First-principles data

Crystal & Symmetry & Case & experiment & Functional & Volume per atom [Å³ per atom] \\
\hline
Li$_{3}$SBr & R3c & - & - & r²SCAN & 19.1 \\
Tl$_{2}$SbF$_{5}$ & Cmcm & - & - & r²SCAN & 18.8 \\
BeMnI & P$\bar{3}$m1 & - & - & r²SCAN+rVV10 & 20.2 \\
KPd$_{3}$O$_{6}$ & C222$_{1}$ & - & - & GGA-PBE & 19.8 \\
Cs2PdI6 & Fm-3m & - & - & r²SCAN+rVV10 & 40.0 \\
Li$_{2}$GeTeO$_{6}$ & P$\bar{3}$1c & - & - & r²SCAN & 10.4 \\
IrPS & Pca2$_{1}$ & - & - & GGA-PBE & 15.4 \\
LiSrAs & P6$_{3}$/mmc & - & LiSrAs (Pnma): volume = 23.13 Å³/atom (295 K, diffraction) & r²SCAN & 23.8 \\
iron(III) tantalate & Cmmm & - & - & r²SCAN+U & 11.2 \\
CeOs$_{2}$B$_{2}$ & Fddd & - & - & GGA-PBE & 15.0 \\
Ag$_{2}$CoSe$_{2}$ & Ibam & - & - & r²SCAN & 19.8 \\
FeAlBr$_{6}$ & R3 & - & - & r²SCAN & 28.8 \\
Ra2AgReO6 & Fm-3m & - & - & r²SCAN & 15.6 \\
Ta$_{6}$Ni$_{4}$C$_{5}$ & P4/mmm & NSP calculation & - & r²SCAN & 11.5 \\
CsTl$_{4}$F$_{5}$ & I4/mmm & - & - & r²SCAN & 23.3 \\
ordered SrHfTe$_{2.5}$Se$_{0.5}$ & Pmc2$_{1}$ & - & - & r²SCAN+rVV10 & 30.7 \\